Simulation summary

With r²SCAN+D3(BJ), we obtain for trigonal Zr4S5SeTe2 [P3m1, No. 156] (at 2 GPa) a density of states N(E) averaged over approximately EF ± 0.4 eV of 0.351 states/eV per atom.
Calculations on trigonal MoNbN2 [P-3m1, No. 164] (-3% uniaxial strain along [0001]) with DFT-r2SCAN yield an average lateral strain of 0.845 %.
With GW (G0W0 from LDA), we obtain for sphalerite (ZnS) (+1% biaxial strain in the (111) plane) a computed minimum direct energy gap of 3.033 eV. Experiment gives unstrained ZnS (zincblende, F-43m) a band gap of 3.68 eV (300 K).
Calculations on α-Sn2P2O7 [P21/c, No. 14] (-0.5% biaxial strain in the (001) plane) with DFT (LDA) yield a volume of 14.3 A^3/atom. Experimentally, unstrained Sn2P2O7 (P-1) has a volume of 15.01 Å³/atom (93 K, diffraction).
Calculations on orthorhombic V2PBr [Amm2, No. 38] with DFT-PBE yield an E_form of -0.38 eV per atom.
Calculations on trigonal SiC [P3m1, No. 156] (+2.4% biaxial strain in the (10-10) plane, other dimensions held) with GW (G0W0 from PBEsol) yield a computed minimum direct energy gap of 3.719 eV. Experiment gives unstrained SiC (cubic, F-43m) a smallest direct gap of 6.0 eV (300 K).
With DFT-PBEsol, we obtain for NdRu3Si2 [P6/mmm] a density ρ of 8.657 g/cm^3, a mean nearest-neighbour (NN) spacing of 2.546 angstrom, an a-axis lattice constant of 5.566 angstrom, a unit-cell parameter c of 3.601 angstrom and an average distance from the Nd site to its 20 nearest neighbors of 3.313 angstrom.
With DFT-PBEsol, we obtain for tetragonal GeSi7 [I-42m, No. 121] an a-axis lattice constant of 5.461 angstrom, a unit-cell parameter c of 10.92 angstrom, a density ρ of 2.745 g/cm^3 and a mean nearest-neighbour (NN) spacing of 2.358 angstrom.
With DFT-PBE, we obtain for a two-dimensional structure of SnGeO2 (-1.2% uniaxial strain along a shortest lattice vector) a conduction band minimum below the vacuum level of 2.49 eV.
Calculations on tetragonal MoReO6 [P4/mmm, No. 123] (+2% uniaxial strain along [100]) with DFT-PBEsol yield a volume of 13.6 A^3/atom.
Calculations on tetragonal Ga4Fe2WNbGe4 [I-42m, No. 121] with MACE-MPA-0 (machine-learned potential) (remark: not the ground state; without LO-TO splitting) yield a maximum zone-center phonon frequency (no LO-TO splitting) of 245 1/cm.
Calculations on tetragonal NbTiPb2O6 [P4/mmm, No. 123] with DFT-PBE yield a density of states N(E) averaged over approximately EF ± 0.2 eV of 0.255 states/eV per atom, a spin polarization near EF of 2.77 % and a largest on-site spin moment of 0.059 μB.
With PBE0@PBE, we obtain for trigonal GaAl2P2As [P3m1, No. 156] (-1.5% biaxial strain in the (10-10) plane) a computed minimum direct energy gap of 3.051 eV.
Calculations on trigonal Se [P3221, No. 154] (-0.5% biaxial strain in the (0001) plane) with PBE+D3(BJ) yield an E(ε) − E(0) of 0.164 meV per atom and a half-trace of the in-plane stress tensor (compression negative) of -0.146 GPa.
Calculations on monoclinic SnCo3Nb3GeSi2 [Pm, No. 6] with rev-vdW-DF2 yield a computed VBM–CBM gap of 0.00 eV.
Calculations on trigonal ReMoW2S8 [P3m1, No. 156] (-1.6% biaxial strain in the (0001) plane) with GFN1-xTB (tight binding) (remark: doubtful: it relaxed to a cell whose proportions differ from the given one's by over 8%) yield a volume of 16.8 A^3/atom.
With DFT-PBEsol, we obtain for monoclinic Ge7C [Cm, No. 8] an E_form of 0.27 eV per atom.
Calculations on Nb2Se5 [Pmmn] with DFT (LDA) yield a density ρ of 4.890 g/cm^3, a mean nearest-neighbour (NN) spacing of 2.393 angstrom, an a-axis lattice constant of 4.833 angstrom, a unit-cell parameter b of 16.02 angstrom, a unit-cell parameter c of 5.092 angstrom and a d_avg (Se site to first-shell neighbours) of 2.508 angstrom.
Calculations on Pb3Cd3S2Se4 [P4mm] (+0.8% biaxial strain in the (110) plane) with PET-OMat-S (machine-learned potential) yield an E(ε) − E(0) of 1.118 meV per atom and a half-trace of the in-plane stress tensor (compression negative) of 0.836 GPa.
With DFT-PBE, we obtain for hexagonal Ga3Mn6MgAs3 [P-6m2, No. 187] (+0.8% biaxial strain in the (0001) plane) a lattice strain Δd/d0 of the (0001) planes of -0.330 %.
Calculations on orthorhombic PbGeSi [Imma, No. 74] with PET-OMat-S (machine-learned potential) yield a volume of 28.2 A^3/atom.
With DFT-PBE, we obtain for cubic In2Ni21P6 [Fm-3m, No. 225] a largest on-site spin moment of 0.000 μB.
With DFT-PBE, we obtain for orthorhombic Si3GeSn2 [Imm2, No. 44] (+2% biaxial strain in the (001) plane) an E(ε) − E(0) of 6.270 meV per atom and a half-trace of the in-plane stress tensor (compression negative) of 1.991 GPa.
Calculations on monoclinic Ru3W [P2/m, No. 10] (on the lattice of WMo3) with PBE+SOC yield a density of states N(E) averaged over approximately EF ± 0.2 eV of 0.975 states/eV per atom and a mean magnitude of the group velocity on the Fermi surface of 3.206 10⁵ m/s.